HfTa2Fe [P4/mmm] / DFT-PBE / N(E) within ~0.2 eV of E$_F$ 0.819 states/eV per atom / average band velocity magnitude at E$_F$ 3.894 10⁵ m/s / spin polarization around the Fermi energy 0.29 % / maximum atom-resolved spin moment 0.850 μB
monoclinic Cs$_4$PbSnSe$_6$ [Cm], biaxially strained by +3% in the (001) plane, cell otherwise fixed / PET-OMat-S (machine-learned potential) / E$_{strained}$ − E$_{unstrained}$ 4.869 meV/atom / mean in-plane stress (negative in compression) 0.545 GPa
cubic Y$_3$ScCu$_4$ [Im$\bar{3}$m], -1% (111) biaxial strain / SevenNet-0 (machine-learned potential) / atomic volume 19.9 Å3/atom
tetragonal Hf$_3$SnO$_8$ [P$\bar{4}$m2] / DFT-PBEsol (remark: doubtful) / harmonic mean of the directional hole effective masses 1.673 m_e
tetragonal CoNiSi$_4$ [I4$_1$/amd], +0.8% uniaxial deformation along [110] / DFT-PBE / mean transverse normal strain -0.214 %
orthorhombic GeSi$_2$O$_6$ [C222], uniaxial [001] strain of +3%, laterally clamped / rigid-ion Morse (force field) / E$_{strained}$ − E$_{unstrained}$ 7.397 meV/atom / uniaxial normal stress (compression negative) 5.277 GPa
WCo2 [P-3m1] / DFT-PBE / N(E) within ~0.2 eV of E$_F$ 1.318 states/eV per atom / average band velocity magnitude at E$_F$ 2.831 10⁵ m/s / spin polarization around the Fermi energy -42.21 % / maximum atom-resolved spin moment 1.294 μB
orthorhombic ordered Ge$_{0.5}$Si$_{0.5}$O$_2$ [Cmmm], +3% uniaxial deformation along [010] / PET-MAD-S 1.6 (machine-learned potential) / atomic volume 8.8 Å3/atom
cassiterite (SnO$_2$), biaxially strained by +2% in the (001) plane, cell otherwise fixed / DFT-PBEsol / mean nearest-neighbour distance 2.086 Å / minimum first-shell coordination distance d$_{min}$ of O 2.086 Å / longest center-to-vertex distance in the O coordination polyhedron 2.114 Å
rhombohedral AlNi [R$\bar{3}$m], +1.5% (0001) biaxial strain / DFT-PBEsol / lattice constant a 2.742 Å / cell parameter along the c axis 11.49 Å / ρ$_{calc}$ 5.706 g/cm³ / mean nearest-neighbour distance 2.485 Å / minimum first-shell coordination distance d$_{min}$ of Al 2.485 Å / longest center-to-vertex distance in the Al coordination polyhedron 2.742 Å; vs lab value: unstrained AlNi (B2, Pm-3m): density 5.98 g/cm³
tetragonal Ag$_2$YInS$_4$ [I$\bar{4}$] / SevenNet-l3i5 (machine-learned potential) / lowest zone-centre optic mode frequency (negative when imaginary) 34.63 cm-1
rock salt CaTe [Fm$\bar{3}$m], uniaxial [001] strain of +2%, laterally clamped / GW (G0W0@PBE) / computed minimum direct band gap 3.962 eV
LiCaGaAs2 [P3m1], -3.6% biaxial strain in the (0001) plane, other dimensions held / DFT (r2SCAN) / E$_{strained}$ − E$_{unstrained}$ 25.42 meV/atom / mean in-plane stress (negative in compression) -5.742 GPa
WRh [P-6m2] / SCAN / N(E) within ~0.2 eV of E$_F$ 0.779 states/eV per atom / average band velocity magnitude at E$_F$ 5.273 10⁵ m/s
high-temperature γ-Na$_2$Si$_2$O$_5$ / DFT-PBEsol / formation energy -2.52 eV per atom; vs lab value: Na2Si2O5 (β, P21/c): formation enthalpy -589.8 kcal/mol (298 K, form stable up to 951 K)
rhombohedral GeGa$_2$S$_4$ [R$\bar{3}$m] / DFT (LDA) / N(E) within ~0.2 eV of E$_F$ 0.152 states/eV per atom
In2Ga2NAs3 [Pm] / DFT-PBEsol / atomic volume 21.8 Å3/atom
monoclinic MnFe$_2$Co [C2/m] / DFT (LDA) / magnetic moment 2.16 μB/atom
Sn3GeO8 [P2/m] / hybrid DFT (HSE06) / computed minimum direct band gap 2.365 eV
MgLu2TiO6 [P4/mmm] / DFT-PBEsol (remark: doubtful) / m$_e$* 0.55 m_e
cubic Cu$_2$AuAl [Fm$\bar{3}$m], P = 5 GPa / EAM (force field) (remark: without LO-TO splitting) / highest optical phonon frequency at Γ 269 cm-1
AlPt2 [I4/mmm] / DFT-PBE / atomic volume 14.9 Å3/atom
cubic Li$_2$PtGa [F$\bar{4}$3m] / DFT-PBE / N(E) within ~0.2 eV of E$_F$ 0.345 states/eV per atom / average band velocity magnitude at E$_F$ 8.531 10⁵ m/s / G$_{Hill}$ 32.49 GPa / modulus of elasticity (Hill average) 86.18 GPa / stiffness matrix element C11 99.10 GPa / stiffness matrix element C12 74.40 GPa
orthorhombic Ag$_3$AuS$_2$ [Ibam] / hybrid DFT (HSE06) (remark: doubtful: the step to a band edge, which was taken from another method's bands, may not hold here) / computed minimum direct band gap 0.933 eV
Pb2Sn8Se5Te5 [Cm] / DFT (LDA) (remark: doubtful: it includes the strain energy of another functional's geometry) / formation energy -0.33 eV per atom
hexagonal ordered Ge$_{1.5}$Si$_{1.5}$N$_4$ [P$\bar{6}$], -1% (0001) biaxial strain / DFT-PBE / atomic volume 11.5 Å3/atom
monoclinic Li$_5$AgCl$_6$ [C2/m], biaxially strained by +2% in the (010) plane, cell otherwise fixed / vdW-DF-C09 / computed minimum direct band gap 3.833 eV
cubic GaN / LAK / atomic volume 11.8 Å3/atom; vs lab value: GaN (P63mc): volume 11.52 Å³/atom (diffraction)
monoclinic ordered Ta$_{0.5}$Nb$_{0.5}$Mo [C2/m] / PET-OMat-S (machine-learned potential) (remark: without LO-TO splitting) / highest optical phonon frequency at Γ 236 cm-1
cubic PbTiO$_3$, P = 7.5 GPa / CHGNet 0.3.0 (machine-learned potential) / lowest zone-centre optic mode frequency (negative when imaginary) -194.2 cm-1
WMoS2Se2, sheet / HSE06@PBE / ionization potential (IP) 5.61 eV
SrSc2SnO6 [R32] / rigid-ion Morse (force field) / atomic volume 12.8 Å3/atom